Simulation summary

## cubic ordered Ga0.75Al0.25Sb (No. 215)
DFT-LDA results
remark: doubtful
electron effective mass: 0.03 m_e

## cubic KTaO3 (No. 221), at 20 GPa
DFT (PBEsol) results
electron effective mass: 0.36 m_e
measured: KTaO3 (perovskite, Pm-3m) at ambient pressure: electron mass = 0.69 m_e

## cadmium thiogallate (CdGa2S4)
DFT-LDA results
electron effective mass: 0.20 m_e
measured: electron mass = 0.21 m_e (single crystal, along c, 10 K, analysis of measured exciton spectra)

## hexagonal Na3Sb (P63/mmc), -2% biaxial strain in the (0001) plane
DFT (r2SCAN) results
electron effective mass: 0.13 m_e

## cubic Li2PtCl6 (No. 225)
DFT (r2SCAN) results
electron effective mass: 0.57 m_e

## tetragonal Rb3TaO8 (No. 121)
DFT-LDA results
electron effective mass: 1.32 m_e

## rhombohedral GaAlO3 (No. 160), +0.5% (0001) biaxial strain
r²SCAN+D3(BJ) results
electron effective mass: 0.33 m_e

## trigonal GaBP2 (No. 156)
WC results
remark: doubtful: the gap is so narrow that the bands may be inverted
electron effective mass: 0.32 m_e

## K3AgCl4 (Pm-3m)
PBE+D4 results
electron effective mass: 0.38 m_e

## rhombohedral ordered Sc0.5Al0.5N (No. 160), -0.8% uniaxial strain parallel to [1-100]
BLYP results
remark: doubtful: the k-points may have missed a band edge, or a crossing of bands
electron effective mass: 1.84 m_e

## cubic ZnO (No. 216), +1% (001) biaxial strain
DFT (PBE) results
electron effective mass: 0.13 m_e
measured: unstrained ZnO (wurtzite, P63mc): electron mass = 0.24 m_e

## monoclinic GaAl2P2As (No. 8)
PBEsol+D3 results
remark: doubtful
electron effective mass: 0.32 m_e

## perovskite KMgF3 (No. 221), at 3 GPa
DFT (PBEsol) results
electron effective mass: 0.51 m_e

## orthorhombic ordered Sn0.5Ge0.5O2 (No. 65)
DFT (PBEsol) results
electron effective mass: 0.19 m_e

## GaAlN2 (R3m), +0.8% biaxial strain in the (0001) plane
DFT (PBE) results
electron effective mass: 0.21 m_e

## beta-cristobalite SiO2 (I-42d), +1% uniaxial strain along [001]
DFT (r2SCAN) results
electron effective mass: 0.54 m_e
measured: SiO2 (amorphous): electron mass = 0.5 m_e (film, tunnelling effective mass, thermally grown thin oxide, Fowler-Nordheim tunnelling)